Computed values

Q: What does HSE06@PBE give for the (111) surface of PbF2 in Fm-3m (3.4 Å film)?
A: The calculated band gap is 4.9 eV.
Measurements on bulk PbF2 (Fm-3m) find a band gap of 5.84 eV (298 K, reflectance).

Q: What does DFT (LDA) give for a sheet of PtS2 in P-3m1 (2 layers)?
A: The calculated band gap is 0.7 eV.
Measurements on PtS2 (P-3m1) find an optical gap of 1.6 eV (nanostructure, 1 layer).

Q: What does DFT-r2SCAN give for the (1 1 0) surface of fluorite-type Al₂Cu in Fm3̄m, no. 225 (8.2 Å slab)?
A: The surface energy is 1.5 J/m2.

Q: What does DFT-PBEsol give for SrPbF₄ in R3̄m, no. 166?
A: The lowest optical phonon at the zone centre (negative if imaginary) is 67.46 cm⁻¹, the mean electronic relative permittivity is 2.835, the long-wavelength refractive index (mean over directions) is 1.684 and the birefringence (extraordinary less ordinary index) is -0.015.

Task: estimate the DFT-PBEsol result for the (100) surface of gamma-P3N5 in Imm2 (6.5 Å film).
Answer: surface energy 3.7 J/m2

Task: estimate the DFT-r2SCAN result for the (0 1 0) surface of TaVO₅ in P2₁/m, no. 11 (9.3 Å slab).
Answer: ionization potential 6.6 eV

Q: What does r2SCAN+rVV10 give for the (0001) surface of dhcp Pd (11.3 Å slab) (remark: doubtful: it includes the strain energy of another functional's geometry)?
A: The surface energy is 1.8 J/m2.
Experiment gives Pd (fcc, Fm-3m) a mean surface energy of 2.1 J/m².

Q: What does HSE06@PBE give for the (0 0 1) surface of monoclinic HfO₂ in P2₁/c, no. 14 (10.5 Å slab)?
A: The electron affinity is 2.4 eV.
Experiment gives HfO2 (phase not stated) an electron affinity of 2.5 eV.

Q: What does DFT-PBE give for a nanosheet of W₃S₄Se₂ in Cm, no. 8 (2 layers thick) (remark: doubtful)?
A: The ionization potential is 5.6 eV.

Task: estimate the DFT (LDA) result for the (0 0 1) surface of Co₂Ni₃ in Immm, no. 71 (12.2 Å slab) (remark: doubtful: it includes the strain energy of another functional's geometry).
Answer: surface energy 3.7 J/m2

Q: What does DFT-PBE give for In₂GaAl₃N₆ in Cm, no. 8?
A: The calculated widest gap near the Fermi level is 1.428 eV and the calculated gap between filled and empty levels is 1.428 eV.

Q: What does PET-OMat-S (machine-learned potential) give for Na₃SbSe₃S in R3m, no. 160?
A: The transverse speed of sound in a polycrystal is 1.390 km/s and the elastic Debye temperature is 155.6 K.

Task: estimate the DFT-PBE result for a neutral missing Si atom (V(Si)) in stishovite (SiO₂) (biaxially strained by -3.6% in the (001) plane, supercell of 24 atoms, silicon-rich).
Answer: formation energy 13.4 eV

Q: What does DFT-PBE give for a (112̄0) slab of Ge₃C (thickness: approx. 7 Å)?
A: The lattice constant a is 6.182 Å, the lattice constant b is 6.309 Å, the mean distance to the nearest neighbour is 2.098 Å and the height between the outermost atoms is 6.971 Å.

Q: What does r2SCAN+D3(BJ)-ATM give for a neutral missing In atom (V(In)) in InGa₃Se₄ in P2₁/m, no. 11 (supercell of 32 atoms) (remark: doubtful: the moment doesn't fit the electron count, so bands are partly filled on this k-mesh)?
A: The net spin moment of the cell is 0.873 μB and the largest spin moment on one atom is 0.152 μB.

Task: estimate the rev-vdW-DF2 result for a (001) slab of NiSi (thickness: approx. 8 Å).
Answer: work function 4.7 eV

Task: estimate the PBE+D3(BJ) result for an As substitutional on Se (As(Se)) in HfSSe in P6̄m2, no. 187 (site fraction 1/8).
Answer: substitution energy 2.0 eV

Task: estimate the DFT-r2SCAN result for the (1 1 0) surface of B20 PtAl (10.3 Å slab).
Answer: calculated band gap 0.0 eV
Experimentally, bulk PtAl (cubic chiral B20 (FeSi type), P213) has a band gap of 0 eV (metallic, no gap).

Task: estimate the DFT-r2SCAN result for a Hg substitutional on Ga (Hg(Ga)) in InGaZnO₄ in R3m, no. 160 (site fraction 1/4).
Answer: net spin moment of the cell 0.999 μB and largest spin moment on one atom 0.244 μB

Q: What does revPBE give for the (1 0 0) surface of Pb₅Se₃Te₂ in C2/m, no. 12 (6.5 Å slab)?
A: The electron affinity is 3.8 eV.

Q: What does DFT (LDA) give for a Mn substitutional on Ti (Mn(Ti)) in α-TiBr₃ (x_Mn = 12.5%)?
A: The net spin moment of the cell is 11 μB and the largest spin moment on one atom is 4.177 μB.

Task: estimate the WC result for a nanosheet of Nb₃SnSe₈.
Answer: calculated band gap 0.0 eV

Q: What does LDA (VWN) give for a nanosheet of SnSSe in P3m1, no. 156 (4 layers thick)?
A: The hole mass (harmonic mean over directions) is 0.312 m_e.

Task: estimate the DFT-PBE result for a P substitutional on O (P(O)) (site 3 of 3) in BaSrTi₂O₆ in Amm2, no. 38 (x_P = 16.7%).
Answer: lattice constant a 8.783 Å, lattice constant b 5.868 Å, lattice constant c 5.963 Å, mean distance from the doped site to its 2 nearest neighbours 2.557 Å and change in volume per atom 19.07 %